First-principles data

| crystal | symmetry | system | theory | remark | result | expt. |
|---|---|---|---|---|---|---|
| antifluorite Li2Te | Fm-3m | (110) surface | DFT (r2SCAN) | - | surface energy 0.3 J/m2 | - |
| SbSiTe3 | R-3 | - | r2SCAN+rVV10 | - | density 5.43 g/cm³; energy above competing phases -24 meV/atom; cohesive energy 3.14 eV/atom | - |
| monoclinic WMgO4 | - | - | DFT (r2SCAN) | - | net moment 0.0 μB/atom | - |
| ordered GeSe0.8S0.2 | R3m, #160 | - | r2SCAN+rVV10 | - | density 5.26 g/cm³; energy above competing phases 66 meV/atom; cohesive energy 3.61 eV/atom | - |
| chalcopyrite MgSiP2 | - | - | r2SCAN's bands and phonons, by Fröhlich's formula | - | Fröhlich coupling α of the more strongly coupled carrier, with r2SCAN's phonons 0.3 | - |
| Ca4As2S | I-42d, #122 | - | r2SCAN+rVV10 | - | energy of formation -1.7 eV/atom | - |
| Ti3MoGa2 | Cmmm | - | DFT (r2SCAN) | - | energy of formation -0.5 eV/atom | - |
| ScNb2O6 | P21/c | - | DFT (r2SCAN) | - | volume 12 Å³/atom | - |
| elpasolite-type InAgCs2F6 | - | - | HSE06, with r2SCAN's spin-orbit correction | - | theoretical band gap in the cell 4.04 eV | - |
| (221)-oriented Ti8C3N2 surface | C2/m, #12 | - | DFT (r2SCAN) | - | surface energy 2.0 J/m2 | - |
| B1 CeN | - | - | DFT (LDA) | - | volume 15 Å³/atom | volume = 15.73 Å³/atom (diffraction) |
| TaScC | P-3m1, #164 | - | DFT (r2SCAN) | - | net moment 0.0 μB/atom | - |
| (101)-oriented FeMo5Ta6 surface | Immm, #71 | - | DFT (r2SCAN) | - | surface energy 3.1 J/m2 | - |
| ordered Hg0.2Cd0.8S | R3m, #160 | - | hybrid DFT (HSE06) | - | theoretical band gap 1.5 eV | - |
| high-temperature hexagonal Al2BaO4 | - | - | the RPA on formation and cohesion (on r2SCAN's orbitals) | - | cohesive energy by the RPA 5.97 eV per atom; formation energy by the RPA -3.39 eV per atom | Al2BaO4 (hexagonal, P63): formation enthalpy = -2324.2 kJ/mol (298 K) |
| RbAlBr6 | P1 | - | G0W0 with the Bethe-Salpeter equation (from r2SCAN) | - | theoretical optical gap by G0W0 and the Bethe-Salpeter equation 2.66 eV; energy of the lowest direct exciton by G0W0 and the Bethe-Salpeter equation 2.70 eV; theoretical binding energy of the exciton that the optical gap counts 2.01 eV | - |
| Li2SrCl4 | I-42d | - | hybrid DFT (HSE06) | - | theoretical band gap 6.9 eV | - |
| Ba2CdS3 | Pnma | - | G0W0 from r2SCAN | - | theoretical excess of the least direct gap over the band gap by G0W0, before the exciton 0.00 eV | - |
| Rb2Mg3H8 | C2/m | - | DFT (r2SCAN) | - | shear modulus 13 GPa; Young's modulus 33 GPa | - |
| wolframite NbInO4 | - | - | hybrid DFT (HSE06) | - | theoretical band gap 4.8 eV | - |
| Ag2ZnSnTe4 | I-4 | - | AMSET (on r2SCAN's bands) | - | mobility of electrons in the cell 2925.0 cm²/(V s); mobility of holes in the cell 175.9 cm²/(V s) | - |
| AlTa4C3 MAX phase | - | - | DFT (r2SCAN) | - | bulk modulus 248 GPa | bulk modulus = 260 GPa |
| SnPd2Ba | Pmmn, #59 | - | the RPA on formation and cohesion (on r2SCAN's orbitals) | from white Sn | formation energy by the RPA -0.78 eV per atom | - |
| Ni6Y3Ge2 | Im-3m, #229 | - | PBEsol+DMFT at 600 K with a fixed double counting | - | magnetic ions' share of the states at the poorer edge of the gap by DMFT, taken as 0 if there is no gap or a wide band sets it 0.00 % | - |
| (100)-oriented gamma-Ca2SiO4 surface | - | - | DFT (r2SCAN) | - | surface energy 1.1 J/m2 | - |
| (0001)-oriented GaFe8Ta3 surface | P3m1, #156 | - | DFT (r2SCAN) | - | surface energy 2.1 J/m2 | - |
| Fe2MoAl | Fm-3m | - | DFT (r2SCAN) | not an altermagnet | spin polarisation of a current along its best direction 0.00 %; largest altermagnetic splitting 0.00 eV; mean altermagnetic splitting 0.000 eV | - |
| Sc2MnO4 | Fd-3m, #227 | - | DFT (r2SCAN) | - | energy of formation -3.3 eV/atom | - |
| Mn4LiN4 | I4/m, #87 | - | r2SCAN+DMFT at 600 K | - | share of one kind of magnetic ion in the states at the poorer edge of the gap by DMFT 0.00 % | - |
| pyrochlore Sn2Lu2O7 | - | - | hybrid DFT (HSE06) | - | theoretical band gap 4.4 eV | - |
| GaMg | I41/a, #88 | - | DFT (r2SCAN) | - | volume 19 Å³/atom | volume = 19.16 Å³/atom (diffraction) |
| La3InO6 | Cmc21 | - | hybrid DFT (HSE06) | - | theoretical band gap 4.3 eV | - |